When unstrained LaPtSi (tI12, I41md) is measured, the band gap is 0 eV (a metal, no gap). HSE12 predicts that LaPtSi (space group I41md) (-1.5% biaxial strain in the (001) plane) has a calculated bandgap energy of 0.00 eV.

HISS gives Eu4PdPt (space group #12) a calculated bandgap energy of 0.00 eV.

vdW-DF3-opt1 gives Ge2BiSbSe5 (space group R3m) a calculated bandgap energy of 0.00 eV.

In the lab, CaOSZn (P63mc) shows a band gap of 4.27 eV (powder, diffuse reflectance). DFT-HSE06 predicts that CaOSZn (space group #186) has a calculated bandgap energy of 4.06 eV.

DFT-PBEsol gives Au4Br3ISe4 (space group #1) a calculated bandgap energy of 0.34 eV.

r2SCAN+D3(BJ) predicts that Ca3Si5 (space group P-62m) has a calculated bandgap energy of 0.00 eV.

WC gives Al5As2P2Sb (space group #160) (pressure: 6 GPa) a calculated bandgap energy of 0.00 eV.

DFT-PBEsol predicts that CdLiPS4 (space group #82) (at the lattice parameters of LiCdPSe4) has a calculated bandgap energy of 2.53 eV.

DFT-HSE06 predicts that Al3P2Sb (space group P3m1) (-2.4% uniaxial strain along [11-20], other dimensions held) has a calculated bandgap energy of 0.54 eV.

SCAN+rVV10 predicts that Ag2BaSb2Sr (space group #115) (at the lattice parameters of Na2BaSrSb2) has a calculated bandgap energy of 0.29 eV.

HISS predicts that ZnGeIn4O8 (space group R3m) has a calculated bandgap energy of 1.09 eV.

In the lab, SSeZr (alloy, P-3m1) shows a band gap of 1.32 eV (optical absorption). HSE06+D3(BJ) predicts that SSeZr (space group #156) has a calculated bandgap energy of 0.97 eV.

HSE06+D3(BJ) predicts that HfSn2O6 (space group R-3) (at 2 GPa) has a calculated bandgap energy of 4.22 eV.

DFT (LDA) predicts that Cs2F5Zn (space group #123) (-1% equibiaxial strain in (001)) has a calculated bandgap energy of 0.00 eV.

r2SCAN+D3(BJ)-ATM+SOC gives S3Se3Sn2V (space group #146) (+2.4% equibiaxial strain in (0001)) a calculated bandgap energy of 0.00 eV.

r2SCAN+rVV10+SOC predicts that Ga2InP2Sb (space group #8) (at the lattice parameters of InGa2As2Sb) has a calculated bandgap energy of 0.00 eV.

r2SCAN+rVV10 gives spinel Ga2O4Zn (space group #227) a calculated bandgap energy of 3.24 eV.

r2SCAN+D3(BJ) gives ordered Ga0.2Al0.8As (space group #160) a calculated bandgap energy of 1.72 eV.

PBEsol0 predicts that BeCdSeTe (space group Pmm2) (+1.5% uniaxial strain along [001]) has a calculated bandgap energy of 2.35 eV.

DFT-PBEsol gives ordered Mg0.25Hg0.75S (space group #12) a calculated bandgap energy of 0.46 eV.

r2SCAN0 gives AsIr2SbSe2 (space group #4) (ε = -2.25% along [001], all other strain components zero) a calculated bandgap energy of 2.61 eV.

evGW@r2SCAN gives Bi2HfO6Sr (space group #146) (pressure: 4 GPa) a calculated bandgap energy of 4.37 eV.

PBEsol+DMFT gives Fe7N2Zn (space group #139) a calculated bandgap energy of 0.00 eV.

DFT-r2SCAN gives O2S (space group #46) a calculated bandgap energy of 3.41 eV.

DFT-HSE06 gives vacancy-ordered double perovskite Rb2SnBr6 (space group Fm-3m) a calculated bandgap energy of 2.57 eV.

DFT-HSE06 predicts that Cu3Sc3Se8Si (space group #81) (-2.4% equibiaxial strain in (001)) has a calculated bandgap energy of 2.25 eV.

HISS+SOC predicts that NScTi (space group #187) has a calculated bandgap energy of 0.00 eV.

When BiCuOSe (P4/nmm) is measured, the band gap is 0.82 eV (ZrSiCuAs type). optB88-vdW gives BiCuOSe (space group #129) a calculated bandgap energy of 0.37 eV.

DFT-HSE06 predicts that As2In5N3 (space group #5) (remark: doubtful: the step to a band edge, which was taken from another method's bands, may not hold here) has a calculated bandgap energy of 0.00 eV.

DFT-HSE06 predicts that BeCu2Se4Si (space group #121) has a calculated bandgap energy of 1.73 eV.

Experimentally, GaP (P63mc) has a band gap of 2.19 eV (nanostructure, film, 10 K, photoluminescence excitation). DFT-HSE06 predicts that wurtzite GaP (space group #186) (+2.4% equibiaxial strain in (10-10)) has a calculated bandgap energy of 1.88 eV.

PBEsol+SOC gives Rh3Ga2Al (space group P4/mmm) a calculated bandgap energy of 0.00 eV.